Simulation summary

MACE-MPA-0 (machine-learned potential) run on ordered Ba0.5Sr0.5Ti0.5Hf0.5O3 [I-4, tetragonal] finished: V/N = 14 Å³/atom
PW91 run on Li9Ge4 [P63/mmc] finished: V/N = 16 Å³/atom [measured: Li9Ge4 (Cmcm): volume 16.61 Å³/atom (diffraction)]
GGA-PBE run on chalcopyrite LiGaTe2 finished: V/N = 31 Å³/atom
r2SCAN meta-GGA run on Al2InGa3Sb6 [P31m, trigonal] finished: V/N = 30 Å³/atom